- monoclinic AlGaS2Se [Cm]: LDA hole mass (harmonic mean over directions) 0.932 m_e
- trigonal MgCd3Se3Te [P3m1]: r²SCAN density 5.035 g/cm³, mean distance to the nearest neighbour 2.650 Å, lattice constant a 4.395 Å, lattice constant c 14.31 Å, mean distance from the Mg site to its 4 nearest neighbours 2.701 Å
- monoclinic ScYC [P2/m], +1.6% [010] uniaxial strain: PET-OMat-S (machine-learned potential) (remark: without LO-TO splitting) highest zone-center phonon 507 cm-1
- YRu2GeSi [I4mm]: r2SCAN+SOC volume 17.1 Å³/atom
- L12 Rh3V, +2.4% [001] uniaxial strain: GGA-PBEsol volume 13.4 Å³/atom [measured: unstrained Rh3V (Pm-3m): volume 13.66 Å³/atom (diffraction)]
- K2FeGeTe4 [I-42m], -0.5% uniaxial strain along [001]: WC largest spin moment on one atom 3.142 μB
- monoclinic Ga2InBSb4 [Pm], +1% (001) biaxial strain: r²SCAN volume 27.9 Å³/atom
- trigonal Ga2Au2CaSr [P-3m1]: r2SCAN+SOC volume 23.0 Å³/atom
- tetragonal AlScCu2S4 [I-42m]: PET-OMat-S (machine-learned potential) volume 19.8 Å³/atom
- Y2HfN3 [P-3m1]: GGA-PBEsol lowest optical phonon at the zone centre (negative if imaginary) 109.1 cm⁻¹
- Zr2AlC MAX phase [P63/mmc]: rMS-RPBEl volume 17.5 Å³/atom
- tetragonal In2ZnLa3 [P4/mmm]: PET-MAD-S 1.6 (machine-learned potential) lowest optical phonon at the zone centre (negative if imaginary) 45.49 cm⁻¹